DFT results

We ran DFT-r2SCAN on monoclinic LuOSe (C2/m, no. 12) and found that its volume is 17.8 Å³ per atom. We ran r²SCAN+rVV10 on InBi (P4/nmm) and found that its volume is 30.5 Å³ per atom. Experimentally, it has a volume of 29.88 Å³/atom (diffraction). We ran DFT-r2SCAN on rhombohedral Mg2IrTcO6 (R3, no. 146) and found that its volume is 10.5 Å³ per atom. When Ti3O4 (C2/m) is calculated with r²SCAN+U, the volume is 10.9 Å³ per atom. We ran DFT-r2SCAN on rhombohedral YNbN2 (R3m, no. 160) and found that its volume is 12.3 Å³ per atom. When trigonal Cs4Cu6O5 (P31m, no. 157) is calculated with r²SCAN+U, the volume is 23.8 Å³ per atom. When rhombohedral Ba12Ni11O33 (R32, no. 155) is calculated with r²SCAN+U, the volume is 13.7 Å³ per atom. When tetragonal LaAlN2 (I-42d, no. 122) is calculated with r²SCAN+rVV10, the volume is 14.0 Å³ per atom. When monoclinic CdZnTeS (Cc, no. 9) is calculated with DFT-HSE06, the volume is 26.9 Å³ per atom. When hexagonal Ta2V3Al (P63/mmc, no. 194) is calculated with DFT-PBEsol, the volume is 14.7 Å³ per atom. We ran DFT-r2SCAN on trigonal Sc2Rh4O9 (P-3c1, no. 165) and found that its volume is 11.0 Å³ per atom. We ran DFT-r2SCAN on tetragonal Ag5In12Sn (I422, no. 97) and found that its volume is 23.3 Å³ per atom.